DFT results

SevenNet-l3i5 (machine-learned potential) predicts that MgZn2Si2GeP6 (space group Cm) has a formation energy per atom of -0.22 eV per atom.

HSE06@PBE predicts that the (110) surface of K2NaAlF6 (space group Fm-3m) (5.7 Å film) has a computed E_g^dir of 7.419 eV.

PBEsol predicts that the (112̄0) face of CdZnS₂ (space group P3m1) (3.9-Å-thick slab) has an avg. NN distance r_NN of 2.294 Å, a z_max − z_min of the slab's atomic positions of 2.532 Å and a closest atom–atom distance of 2.243 Å.

PBE predicts that a neutral Re-site vacancy in Re₃As₂S₃ (space group P6̄2m) (24-atom simulation cell) has a density of states within about 0.4 eV of the Fermi energy of 0.557 states/eV per atom.

LDA gives the (0001) face of Li₅Sn₂ (space group R3̄m) (19.8-Å-thick slab) a density of states within about 0.2 eV of the Fermi energy of 0.367 states/eV per atom.

PBE+D3(BJ) gives the (11-20) surface of rhombohedral BiAlO3 (space group R3c) (8.1 Å film) an electron affinity χ of 2.43 eV.

PBE predicts that Zn₄SnGeSi₂N₈ (space group P1) has a mean atomic volume of 11.7 Å³ per atom.

PBE predicts that a C atom occupying a N lattice site in Al₂NP (space group R3̄m) (C doping level: 25%) has a density of states within about 0.4 eV of the Fermi energy of 0.200 states/eV per atom.

PBEsol predicts that TaWC2 (space group P4/mmm) (remark: doubtful: the cell and its end members may not have kept one structure) has an E_mix (ref. TaC and WC, both Fm3̄m) of -3.886 meV per atom.

r2SCAN predicts that the (110) surface of zinc-blende GaP (space group F-43m) (9.7 Å film) has an electron affinity χ of 4.31 eV. Measurements on the (110) surface of GaP (F-43m) find an electron affinity of 3.74 eV ((110) face, photoemission ionisation energy less the band gap).

SevenNet-l3i5 (machine-learned potential) predicts that GeSiN₂O (space group Cc) has a mean atomic volume of 13.1 Å³ per atom.

PBEsol gives the (101) face of tetragonal ZrO₂ (8.8-Å-thick slab) an electron affinity χ of 3.17 eV. Experiment gives ZrO2 (phase not stated) an electron affinity of 2.4 eV.